Calculated properties

Within DSH, AuBiS2 in R-3m (-1.5% biaxial strain in the (0001) plane) is found to have a computed direct band gap of 2.724 eV.
anti-K2NiF4-type Bi2Ca4O was studied in HSE06, where its computed direct band gap equals 1.756 eV.
rocksaline MoMgN2 ((10-10)-plane biaxial strain: +4.5%) was studied in HSE06, where its computed direct band gap equals 2.262 eV, its total energy per atom referenced to zero strain equals 66.34 meV atom⁻¹ and its average in-plane stress (tensile positive) equals 22.84 GPa.
TiHf2GeO8 in C222, no. 21 was studied in evGW0@PBEsol, where its computed direct band gap equals 5.741 eV.
rutile SnO2 in P42/mnm (-3% biaxial strain in the (110) plane, other dimensions held) was studied in HSE06, where its computed direct band gap equals 3.588 eV. Experimentally, unstrained SnO2 (rutile, P42/mnm) has a band gap of 3.6 eV (direct, low temperature).
Pb2CsFrF6 in Fm-3m, no. 225 ((111)-plane biaxial strain: -0.8%) was studied in HSE06, where its computed direct band gap equals 3.879 eV, its total energy per atom referenced to zero strain equals 0.475 meV atom⁻¹ and its average in-plane stress (tensile positive) equals -0.409 GPa.
Within PBEsol, ZrLi2RbCsSe4 in P2, no. 3 is found to have a computed direct band gap of 2.417 eV.
AlCuSe2 in P42/m, no. 84 was studied in Hartree-Fock, where its computed direct band gap equals 10.15 eV. When AlCuSe2 (chalcopyrite, I-42d) is measured, the band gap is 2.65 eV (110 K).
Within HSE06, ordered MgS0.25Se0.25Te0.5 in R3m, no. 160 is found to have a computed direct band gap of 2.446 eV.
Within r2SCAN, InGa2AlSb4 in P-42m is found to have a computed direct band gap of 0.469 eV.
CdZnHgSe3 in Cc, no. 9 (uniaxially strained by +2% along [010]) was studied in PBEsol (remark: doubtful: the gap is so narrow that the bands may be crossed or inverted), where its computed direct band gap equals 0.091 eV.
Within HSEsol, PbPt2Zr2Si in R3m, no. 160 is found to have a computed direct band gap of 1.647 eV.
BiLaO3 in R-3, no. 148 (2 GPa) was studied in r²SCANh, where its computed direct band gap equals 3.911 eV.
Within PBEsol, FeSi-type RuSi in P213 is found to have a computed direct band gap of 0.340 eV. Experiment gives it a band gap of 0.31 eV (activated resistivity).
Within HSE06, PbCaSr2Te4 in P2/m, no. 10 is found to have a computed direct band gap of 2.803 eV.
ordered GaP0.25As0.25Sb0.5 in Pmm2, no. 25 (uniaxially strained by +0.75% along [010]) was studied in B3PW91, where its computed direct band gap equals 1.049 eV.